## Se (P3$_{1}$21), +2% strain applied along the [0001] axis
PBE+D3(BJ) results
energy relative to the unstrained cell: 2.108 meV/atom
uniaxial stress, positive in tension: 1.373 GPa

## CuCr$_{2}$O$_{3}$ (copper chromium oxide) (C2/m)
PBEsol results
energy of formation: -1.22 eV per atom

## ordered InP$_{0.8}$As$_{0.2}$ (I$\bar{4}$m2), biaxial ε$_{∥}$ = -1.5%, (001) plane
PBE+D4 results
hole mass (harmonic mean over directions): 0.077 m_e
energy relative to the unstrained cell: 3.118 meV/atom
mean in-plane stress, positive in tension: -1.290 GPa

## Sr$_{3}$Hf$_{3}$In$_{2}$C$_{2}$ (strontium hafnium indium carbide) (P$\bar{4}$m2)
r²SCAN results
density of states within about 0.2 eV of the Fermi level: 0.249 states/eV per atom

## Ti$_{9}$Co$_{4}$NiGe$_{8}$ (titanium cobalt nickel germanide) (Immm)
PBE results
largest spin moment on one atom: 0.000 μB

## La$_{2}$HfN$_{2}$S$_{2}$ (P$\bar{6}$m2)
PET-MAD-S 1.6 (machine-learned potential) results
energy of formation: -1.70 eV per atom

## In$_{3}$PAs$_{2}$ (Cmc2$_{1}$)
RPBE+D3(BJ) results
remark: doubtful: the gap is so narrow that the bands may be crossed or inverted
calculated band gap: 0.07 eV
measured: In3PAs2 (alloy, F-43m): band gap 0.7 eV (0 K, transmission edge and photoluminescence)

## Sc$_{3}$In$_{2}$Al$_{3}$N$_{8}$ (scandium indium aluminum nitride) (Cm), biaxial ε$_{∥}$ = +1.5%, (010) plane
PET-OMat-S (machine-learned potential) results
volume: 11.0 Å³ per atom

## InScN2 (P3m1), on the lattice of InAlN2
r²SCAN results
calculated smallest direct gap: 2.262 eV

## MgGa$_{2}$SiO$_{6}$ (P$\bar{6}$m2), pressure: 4.5 GPa
PET-MAD-S 1.6 (machine-learned potential) results
volume: 9.8 Å³ per atom

## Ba$_{2}$TiSnO$_{6}$ (barium titanium tin oxide) (Fm$\bar{3}$m)
PBEsol results
lowest optical phonon at the zone centre (negative if imaginary): 120.1 cm⁻¹
mean electronic relative permittivity: 5.312
long-wavelength refractive index (mean over directions): 2.305
birefringence (extraordinary less ordinary index): 0.000

## stannite Cu$_{2}$HgGeS$_{4}$ (I$\bar{4}$2m), +0.75% strain applied along the [110] axis
SevenNet-0+D3(BJ) (machine-learned potential) results
energy relative to the unstrained cell: 0.208 meV/atom
uniaxial stress, positive in tension: 0.455 GPa

## zinc-blende AlN
HSE06@PBE results
calculated band gap: 4.62 eV
measured: band gap 5.34 eV (zincblende)

## Sr3MnFeO6 (R-3c)
r²SCAN results
calculated gap between filled and empty bands at the mesh's k-points, which can be wider than the band gap (0 if under 0.1 eV): 0.29 eV

## ordered PbS$_{0.4}$Se$_{0.6}$ (R$\bar{3}$m)
r²SCAN+rVV10 results
remark: doubtful: it includes the strain energy of another functional's geometry
energy of formation: -0.71 eV per atom

## CaHfAsBr (Pmm2)
HSEsol results
calculated band gap: 0.00 eV

## ordered ZrSe$_{1.5}$S$_{0.5}$, isolated sheet, biaxial in-plane strain ε = +1.5%
PBEsol results
remark: doubtful
ionization potential: 5.81 eV

## TiPb$_{2}$S$_{6}$ (titanium lead sulfide) (P$\bar{3}$m1)
PET-MAD-S 1.6 (machine-learned potential) results
remark: doubtful: it includes the strain energy of another functional's geometry
energy of formation: -0.53 eV per atom

## ordered Al$_{0.5}$Ga$_{0.5}$N (R$\bar{3}$m)
MACE-MPA-0 (machine-learned potential) results
elastic constant C44: 103.1 GPa
Poisson's ratio (Hill average): 0.256
longitudinal speed of sound in a polycrystal: 8.326 km/s
transverse speed of sound in a polycrystal: 4.772 km/s
elastic Debye temperature: 755.9 K

## B2 IrAl (Pm$\bar{3}$m), uniaxial ε_[111] = -3%, ε$_{⊥}$ = 0
LDA results
remark: doubtful
density of states within about 0.2 eV of the Fermi level: 0.229 states/eV per atom

## Ni (Fm-3m)
MS2 results
remark: doubtful: it includes the strain energy of another functional's geometry
energy relative to the bcc structure: -128.0 meV/atom

## InGa$_{2}$As$_{3}$ (indium gallium arsenide) (Cm), +1.5% shear, axes [100] and [010]
PBE results
energy relative to the unstrained cell: 0.490 meV/atom
shear stress: 0.422 GPa

## WPCl (P$\bar{6}$m2)
MACE-MPA-0 (machine-learned potential) results
remark: doubtful: it includes the strain energy of another functional's geometry
energy of formation: -0.01 eV per atom

## TaWAl2N4 (P3m1)
PBE results
density of states within about 0.4 eV of the Fermi level: 0.518 states/eV per atom